Computed values

formula & symmetry & system & measured & functional & V/N [Å³ per atom] \\
\hline
ScLiS2 & R-3m & - & - & r2SCAN & 17.9 \\
Mg & P-6m2 & no spin & Mg (P63/mmc): volume = 23.24 Å³/atom (diffraction) & r2SCAN & 23.1 \\
SnSrF6 & Fm-3m & - & - & r²SCAN0 & 20.6 \\
NiTlS & P4/nmm & - & - & r2SCAN & 20.4 \\
SrLaAl3O7 & Cmm2 & - & - & r²SCAN+rVV10 & 13.4 \\
double perovskite WFeSr2O6 & - & - & volume = 12.57 Å³/atom (diffraction) & r2SCAN & 12.4 \\
UN & R-3m & - & UN (Fm-3m): volume = 14.62 Å³/atom (diffraction) & r2SCAN & 14.8 \\
Ga5Ti2 & P4/mbm & - & - & r2SCAN & 16.4 \\